compound	space group	system	theory	result	measured
Ba4N2Cl	R-3m	-	r2SCAN+rVV10	mass per unit volume 4.77 g/cm³; energy above the lowest-energy combination of other phases 1 meV/atom; cohesive energy Ec 4.05 eV per atom; Fermi-level density of states 0.30 per eV per atom	-
orthorhombic Mg3ZnO4 (magnesium zinc oxide)	Pmn2_1, No. 31	-	r2SCAN meta-GGA	atomic volume 11.8 A^3/atom	-
tetragonal Ti5Ta2Re3Ni2Cu6	P4/mmm, No. 123	-	r2SCAN, from the Fermi surface	mean plasma energy ħω_p 3.15 eV	-
monoclinic KMoS2 (potassium molybdenum sulfide)	P2/m, No. 10	-	r2SCAN meta-GGA	atomic volume 31.6 A^3/atom	-
triclinic BaAl2ZrO6 (barium aluminum zirconium oxide)	P-1, No. 2	(001) slab, sites: 1	the study of adsorption in the RPA (on RPBE's orbitals and r2SCAN's structures)	E_ads(F) from the RPA 2.23 eV	-
cubic Y4Cd3F18 (yttrium cadmium fluoride)	I-43m, No. 217	-	r2SCAN meta-GGA	mass per unit volume 5.63 g/cm³; cohesive energy Ec 5.13 eV per atom	-
cubic CoNiBeB (cobalt nickel beryllium boride)	F-43m, No. 216	hydrogen interstitial (H_i)	r2SCAN meta-GGA	Eb of one added H atom -1.41 eV; excess volume of the cell with one added H atom over the pristine cell 3.9 Å3; total magnetic moment of the cell with one extra H atom relative to the pristine cell 0.12 Bohr magnetons	-
tetragonal Al8Si (aluminum silicide)	I4/mmm, No. 139	-	r2SCAN meta-GGA	calculated band gap Eg 0.00 eV	-
orthorhombic Ni2(Se2O7)(SeO4)	Amm2, No. 38	-	r2SCAN+U+rVV10	K0 56 GPa	-
triclinic Ni-Pd compound Ni13Pd2	P-1, No. 2	(21-3) slab	r2SCAN meta-GGA	γ_surf 1.95 J/m²	-
Sc2InTe4	Cmcm	-	r2SCAN+rVV10	magnetization M 0.00 μB per atom	-
triclinic MnNb35N18 (manganese niobium nitride)	P1, No. 1	-	r2SCAN meta-GGA	atomic volume 13.4 A^3/atom	-
4H-SrMnO3	P63/mmc	-	r2SCAN+U	atomic volume 11.7 A^3/atom	volume 11.64 Å³/atom (diffraction)
orthorhombic In3GaN4 (indium gallium nitride)	Pmn2_1, No. 31	-	r2SCAN+rVV10	magnetization M 0.00 μB per atom	-
rhombohedral Ba3Te2O9	R-3c, No. 167	potassium on the barium site (K_Ba)	derived from HSE06, and from the study of a defect (r2SCAN, against HSE06's band edges, with one trapped carrier's self-interaction removed)	energy separation between the dopant's acceptor level and the closer band edge 1.09 eV	-
tetragonal K2Ba3Zr2Nb14O23F2	I4/mmm, No. 139	-	r2SCAN meta-GGA	formation energy per atom -2.75 eV per atom	-